Simulation summary

DFT (PBEsol) gives M'-type TaGdO₄ (+4.5% biaxial strain in the (100) plane) a maximum site-projected spin moment of 6.786 Bohr magnetons, a strain energy of 35.62 meV per atom and an average in-plane stress (tensile positive) of 9.371 GPa.
DFT (PBEsol) gives beta′-AlNi₂Ti a computed band gap of 0.0 eV. In experiments on AlNi2Ti (Fm-3m), the band gap is 0 eV (Heusler, a metal, no gap).
HSE03 gives an ultrathin sheet of Sb₂Te₃ a valence band maximum below the vacuum level of 5.2 eV.
DFT (PBEsol) gives AlOs₂Ta [Fm3̄m, #225] (remark: without LO-TO splitting) a highest phonon wavenumber at q = 0 (without LO–TO splitting) of 311 cm⁻¹.
revPBE predicts that CaGa2P2 [P63/mmc] has a minimum optical phonon frequency ω_min at the Γ point (imaginary modes negative) of 55.89 cm⁻¹.
DFT-LDA predicts that TaAlC₂ [P6₃mc, #186] has a formation energy per atom of 0.0 eV per atom.
HSE06@PBE gives MgZnO2 [R-3m] (-1% uniaxial strain along [0001]) a computed band gap of 4.5 eV. Measurements on Mg0.5Zn0.5O (alloy) find a band gap of 4.5 eV (film).
DFT (r2SCAN) predicts that SnZrSr₂O₆ [I4/m, #87] (remark: doubtful: it includes the strain energy of another functional's geometry) has a formation energy per atom of -3.1 eV per atom.
DFT (PBE) gives Co₇Fe [Cmm2, #35] (-2% uniaxial strain along [010]) a computed band gap of 0.0 eV.
DFT (PBE) predicts that Al₃PAs₂ [I4̄m2, #119] has a stiffness matrix element C13 of 52.85 GPa, a stiffness matrix element C33 of 110.4 GPa, a stiffness matrix element C44 of 54.00 GPa, a Poisson's ratio (Voigt–Reuss–Hill average) of 0.256, a Vickers hardness (empirical model) of 6.362 GPa and a longitudinal acoustic velocity (polycrystalline average) of 6.330 km/s.
EAM (force field) gives CoFe₅ [P3̄m1, #164] (-0.8% biaxial strain in the (0001) plane) an atomic volume of 12 Å3/atom.
MACE-MPA-0 (machine-learned potential) predicts that Cr₂Ta [Fd3̄m, #227] has an atomic volume of 14 Å3/atom. As measured, Cr2Ta (P63/mmc) has a volume of 14.11 Å³/atom (diffraction).